MACE-MPA-0 (machine-learned potential) gives Pt2SSe3 (space group P3m1) (remark: doubtful: it includes the strain energy of another functional's geometry) an energy of formation of -0.3 eV/atom.
DFT-PBE predicts that Pt3ZnCaO8 (space group R3m) has a mean electron mass of 1.21 m_e.
DFT-PBE gives Pd5Pt3Ge8 (space group Pm) ((100) biaxial strain, ε = +1%) a lattice constant a of 5.747 Å, a lattice constant b of 3.715 Å, a lattice constant c of 12.64 Å, a density of 10.45 g/cm³, a mean distance to the nearest neighbour of 2.514 Å and a shortest distance from Pd to its first shell of neighbours of 2.508 Å.
GFN1-xTB (tight binding) gives β-trisilicon tetranitride (space group P63/m) a mean electron mass of 1.26 m_e. Experiment gives Si3N4 (amorphous) an electron mass of 0.5 m_e (film, approximate value).
SevenNet-0 (machine-learned potential) gives cubic hafnium dioxide a volume of 11 Å³/atom. Measurements on HfO2 (Fm-3m) find a volume of 11.15 Å³/atom (diffraction).
DFT-PBE predicts that NiPdCo2Ge4 (space group Pm) ((001) biaxial strain, ε = +1.5%) has a volume of 14 Å³/atom.
DFT (LDA) gives AlGaTi2 (space group Cmmm) ((100) biaxial strain, ε = -0.75%) a density of states within about 0.2 eV of the Fermi level of 0.843 states/eV per atom and a mean Fermi velocity of 3.206 10⁵ m/s.
PBE+D3(BJ) gives HgPbSeTe (space group P63mc) (+2.4% biaxial (0001) strain at constant perpendicular cell length) (remark: doubtful) a mean electronic relative permittivity of 13.99 and a long-wavelength refractive index (mean over directions) of 3.740.
PBE+D3(BJ) gives scandium monoselenide (ScSe) (space group P-3m1) ((0001) biaxial strain, ε = -1%) a density of states within about 0.4 eV of the Fermi level of 0.460 states/eV per atom, an energy relative to the unstrained cell of 1.742 meV/atom and a mean in-plane stress, positive in tension of -1.246 GPa.
GFN1-xTB (tight binding) predicts that GeSi3 (space group Cm) (-0.5% uniaxial strain along [100]) has a volume of 22 Å³/atom.
DFT-PBE predicts that Au2AgN (space group P4/mmm) ((001) biaxial strain, ε = +0.5%) has a lowest optical phonon at the zone centre (negative if imaginary) of -29.51 cm⁻¹.
LAK gives GeAl2HfO6 (space group P4/mmm) (remark: doubtful: it includes the strain energy of another functional's geometry) an energy of formation of -2.6 eV/atom.
DFT (LDA) predicts that In2PAs (space group P-4m2) ((001) biaxial strain, ε = +1%) has an energy relative to the unstrained cell of 1.331 meV/atom and a mean in-plane stress, positive in tension of 0.767 GPa.
GW (G₀W₀@LDA) predicts that MgHgI4 (space group P-4m2) (-0.75% biaxial strain in the (001) plane) has a theoretical smallest direct gap of 2.927 eV.
DFT-r2SCAN gives monoclinic BaBiO3 (space group C2/m) (-1.2% biaxial strain in the (010) plane) a volume of 16 Å³/atom. In experiments on unstrained BaBiO3 (C2/m), the volume is 16.42 Å³/atom (diffraction).
DFT-PBEsol gives CrTaP8 (space group C2) ((001) biaxial strain, ε = +2%) a density of states within about 0.2 eV of the Fermi level of 0.263 states/eV per atom, an energy relative to the unstrained cell of 13.67 meV/atom and a mean in-plane stress, positive in tension of 6.747 GPa.
DFT-PBEsol predicts that NbPbC2 (space group P-3m1) has a density of 8.188 g/cm³, a mean distance to the nearest neighbour of 2.147 Å, a lattice constant a of 3.605 Å, a lattice constant c of 11.68 Å and a mean distance from the Pb site to its 5 nearest neighbours of 2.770 Å.
PET-OMAD-S (machine-learned potential) gives Zr2Ga3Al3 (space group I-4m2) (-0.8% biaxial strain in the (001) plane) an energy relative to the unstrained cell of 1.375 meV/atom and a mean in-plane stress, positive in tension of -1.680 GPa.
DFT-PBE gives Sn3CGe2 (space group I-4m2) (+0.75% biaxial strain in the (001) plane) a density of states within about 0.2 eV of the Fermi level of 0.180 states/eV per atom, an energy relative to the unstrained cell of 0.780 meV/atom and a mean in-plane stress, positive in tension of 0.710 GPa.
MACE-MPA-0+D3(BJ) (machine-learned potential) gives cubic argentous oxide (space group Pn-3m) ((110) biaxial strain, ε = -0.8%) a lowest optical phonon at the zone centre (negative if imaginary) of 25.92 cm⁻¹.
PBE+D3(BJ) gives WMoS4 (space group P-6m2) a volume of 17 Å³/atom.
PBE+U gives VCu2Sr2F12 (space group P-1) a lattice constant a of 4.930 Å, a lattice constant b of 6.349 Å and a lattice constant c of 8.894 Å.
DFT-PBEsol predicts that a sheet of BiSbSeTe2 (+1.5% biaxial strain in its plane) (remark: without LO-TO splitting) has a top optical phonon of 172 cm-1.
PBE+D3(BJ) gives arsenic(III) telluride (As2Te3) (space group C2/m) a volume of 27 Å³/atom. As measured, As2Te3 (C2/m) has a volume of 28.35 Å³/atom (300 K, diffraction).